DFT results

Q: What does PET-OMAD-S (machine-learned potential) give for TaNb2WC4 (space group R3m)?
A: The compression modulus is 300 GPa.

Task: estimate the DFT-PBEsol result for rhombohedral ordered ZnS₀.₅Se₀.₅ (space group R3m).
Answer: compression modulus 71 GPa

Q: What does DFT-PBEsol give for 3C-Ag?
A: The compression modulus is 120 GPa.
When it is measured, the bulk modulus is 101.2 GPa (single crystal, from literature single-crystal elastic constants).

Q: What does PET-MAD-S 1.6 (machine-learned potential) give for ZrNb3WC5 (space group R3m)?
A: The compression modulus is 280 GPa.

Q: What does MACE-MPA-0 (machine-learned potential) give for Mg3CdO4 (space group Cm)?
A: The compression modulus is 108 GPa.

Q: What does Stillinger-Weber (force field) give for rhombohedral Cd₄ZnSe₄Te (space group R3m)?
A: The compression modulus is 53 GPa.

Q: What does PET-OMAD-S (machine-learned potential) give for hexagonal Na3Sb (space group P63/mmc)?
A: The compression modulus is 20 GPa.

Q: What does PET-MAD-S 1.6 (machine-learned potential) give for rhombohedral Y₄GaN₅ (space group R3m)?
A: The compression modulus is 119 GPa.